Computed values

Compound, Space group, Case, measured, Method, Remark, Result
HfTaTi2Si4, Pmmm, -, -, GGA-PBEsol, -, V/N 15.3 Å3/atom
alpha-cesium chloride, -, under biaxial strain of +1% in the (001) plane, unstrained CsCl (Pm-3m): static permittivity = 7.2, GGA-PBE, -, static k value 10.7
Mn2Nb2TaSc, Imm2, under biaxial strain of -1% in the (001) plane, -, GGA-PBEsol, -, "electronic DOS in a window of about ±0.2 eV centered on the Fermi energy 0.706 states/eV per atom; strain energy per atom 2.093 meV per atom; average in-plane normal stress (+ tensile, − compressive) -1.983 GPa"
P2Te, P4/nmm, -, -, DFT-LDA, doubtful: it includes the strain energy of another functional's geometry, enthalpy of formation 0.14 eV atom⁻¹
NbV2TiO8, Cmmm, under biaxial strain of -1.2% in the (100) plane, -, HSE, -, net spin moment 0.25 μB/atom
WVC2, P3m1, -, -, GGA-PBE, -, enthalpy of formation 0.23 eV atom⁻¹
SnSi3C4, P-43m, -, -, MS2, -, hole effective mass (harmonic mean over directions) 0.604 mₑ
TiTaC2, R3m, -, -, PET-MAD-S 1.6 (machine-learned potential), -, V/N 13.6 Å3/atom
Zr2SnBaO6, Pmm2, under biaxial strain of -1% in the (001) plane, -, GGA-PBEsol, -, "strain energy per atom 2.047 meV per atom; average in-plane normal stress (+ tensile, − compressive) -2.213 GPa"
Sn2CGe, P3m1, +2% uniaxial deformation along [0001], -, GGA-PBEsol, -, electronic DOS in a window of about ±0.2 eV centered on the Fermi energy 0.280 states/eV per atom; mean Fermi speed 4.106 10⁵ m/s
B1 lead sulfide, -, -, "volume = 26.06 Å³/atom (250 K, diffraction)", PET-OMat-S (machine-learned potential), -, V/N 27.0 Å3/atom
ordered ZnS0.5Te0.5, P3m1, -, -, GGA-PBE, -, enthalpy of formation -0.46 eV atom⁻¹
PbPtH6, R-3m, -, -, GGA-PBE, -, V/N 10.5 Å3/atom
ordered LiTa0.5Nb0.5O3, R3, "+1.5% (11-20) biaxial strain, out-of-plane dimension fixed", -, GGA-PBE, -, "strain energy per atom 3.610 meV per atom; average in-plane normal stress (+ tensile, − compressive) 3.873 GPa"
WSrBa2O6, R-3, -, -, GGA-PBEsol, -, V/N 15.6 Å3/atom
W4TaHf, F-43m, -, -, GGA-PBE, -, enthalpy of formation -0.07 eV atom⁻¹